DFT results

As measured, AlPO4 (P3121) has a volume of 12.89 Å³/atom (diffraction).
Q: What does DFT (PBEsol) give for AlPO4 (I-4)?
A: The volume is 15.8 Å³/atom.

Task: estimate the RPBE result for Ta3NiSi4 (Pm).
Answer: volume 15.0 Å³/atom

Q: What does PET-OMAD-S+D3(BJ) (machine-learned potential) give for ordered In0.6Al0.4As (R3m) (-1% biaxial strain in the (0001) plane)?
A: The volume is 24.9 Å³/atom.

Experimentally, Re (P63/mmc) has a volume of 14.71 Å³/atom (diffraction).
Task: estimate the DFT-LDA result for hcp Re (P63/mmc).
Answer: volume 14.2 Å³/atom